Computed values

crystal & space group & system & theory & remark & result & expt. \\
\hline
rhombohedral LiNaClBr & R3m & - & GGA-PBE & without LO-TO splitting & highest-frequency Γ mode without LO–TO splitting 289 cm-1 & - \\
Chevrel-phase SnMo$_{6}$S$_{8}$ & - & +1.6% [0001] uniaxial strain & GGA-PBEsol & doubtful & density of electronic states g(E) within roughly 0.4 eV on either side of the Fermi level 0.465 states/eV per atom & - \\
cubic Ni$_{4}$Lu$_{3}$YSb$_{4}$ & P$\bar{4}$3m & external pressure of 6 GPa & r²SCAN+rVV10 & - & theoretical energy band gap 0.4 eV & - \\
trigonal Fe$_{8}$Mo$_{3}$Ti & P3m1 & -1% [0001] uniaxial strain & LDA & - & average strain perpendicular to the loading direction 0.298 % & - \\
calcite-type NiCO$_{3}$ & - & biaxially strained by +1% in the (0001) plane & GGA-PBE & - & V/N 9 A^3/atom & unstrained NiCO3 (R-3c): volume = 8.98 Å³/atom (diffraction) \\
MnI$_{2}$ & - & nanosheet & r²SCAN & not the ground state & ionization energy 5.7 eV & - \\
trigonal TaHfN$_{2}$ & P$\bar{3}$m1 & - & PET-OMat-S (machine-learned potential) & - & lowest ω$_{opt}$(Γ) (< 0 if imaginary) 105.1 cm-1 & - \\
cubic perovskite TaLiO$_{3}$ & - & - & GW (G₀W₀@LDA) & - & theoretical minimum direct band gap 4.834 eV & TaLiO3 (R3c): smallest direct gap = 4.9 eV (298 K) \\
Hg2WO4 & C2/c & - & GGA-PBEsol & doubtful: it includes the strain energy of another functional's geometry & ΔH$_{f}$ -1.4 eV atom⁻¹ & Hg2WO4 (phase not stated): formation enthalpy = -958 kJ/mol (298 K) \\
rock-salt TaC & Fm$\bar{3}$m & +3% [001] uniaxial strain & revPBE & - & density of electronic states g(E) within roughly 0.2 eV on either side of the Fermi level 0.335 states/eV per atom; mean Fermi velocity ⟨v$_{F}$⟩ 9.145 10⁵ m/s; uniaxial normal stress (compression negative) 17.45 GPa & - \\
tetragonal TaInSr$_{2}$O$_{6}$ & I4/m & - & HSE06@PBE & - & theoretical minimum direct band gap 6.056 eV & TaInSr2O6 (P21/c): band gap = 3.84 eV (powder, diffuse reflectance) \\
rock-salt LiCl & Fm$\bar{3}$m & biaxially strained by +2% in the (001) plane & PET-MAD-S 1.6 (machine-learned potential) & without LO-TO splitting & highest-frequency Γ mode without LO–TO splitting 228 cm-1 & LiCl (Fm-3m): highest zone-centre phonon = 201 cm⁻¹ (film, far-infrared transmission) \\
monoclinic GaBiO$_{3}$ & C2/m & +1.6% [001] uniaxial strain & GGA-PBE & - & unit cell dimension a 12.23 Å; lattice constant b 3.229 Å; lattice parameter c 7.287 Å; density 7.785 g/cm3; average distance from each atom to its closest neighbor 2.051 Å; minimum first-shell coordination distance d$_{min}$ of O 1.939 Å & - \\
vacancy-ordered double perovskite Cs$_{2}$TeBr$_{6}$ & - & - & GGA-PBEsol & - & density 4.511 g/cm3; average distance from each atom to its closest neighbor 2.965 Å; unit cell dimension a 10.87 Å; Br-site bond distance averaged over the first neighbor shell 2.714 Å & a = 10.919 Å (cubic) \\
ZnCd2SnO5 & P3m1 & - & rev-vdW-DF2 & - & density 6.917 g/cm3; average distance from each atom to its closest neighbor 2.131 Å; unit cell dimension a 3.343 Å; lattice parameter c 12.13 Å; average Cd-site bond length (3 nearest neighbors) 2.186 Å & - \\
W2Ta2Se7Te & P3m1 & - & vdW-DF-C09 & - & density of electronic states g(E) within roughly 0.4 eV on either side of the Fermi level 0.382 states/eV per atom & - \\
monoclinic InAlY$_{2}$N$_{4}$ & Cm & - & GGA-PBE & - & theoretical minimum direct band gap 1.399 eV & - \\
monoclinic Ge$_{2}$SiN$_{4}$ & Cc & external pressure of 16 GPa & HSE06@PBE & - & theoretical minimum direct band gap 4.951 eV & - \\
MnFe2CoNi2 & P2/m & - & GGA-PBE & doubtful & density of electronic states g(E) within roughly 0.2 eV on either side of the Fermi level 0.702 states/eV per atom & - \\
orthorhombic PbAgPt & Imma & - & LDA & - & V/N 19 A^3/atom & - \\
hexagonal Tm$_{5}$NiPb$_{3}$ & P6$_{3}$/mcm & - & GGA-PBE & - & V/N 26 A^3/atom & - \\
orthorhombic Al$_{2}$PAs & Pmn2$_{1}$ & - & LDA & doubtful & m$_{e}$* 0.31 m0 & - \\
trigonal HgCdS$_{2}$ & P3m1 & biaxially strained by +2.4% in the (10$\bar{1}$0) plane & Stillinger-Weber (force field) & - & V/N 26 A^3/atom & - \\
Pb2SiSe4 & P21/c & +3% uniaxial strain along [001] & r²SCAN & - & V/N 30 A^3/atom & unstrained Pb2SiSe4 (P21/c): volume = 27.97 Å³/atom (diffraction) \\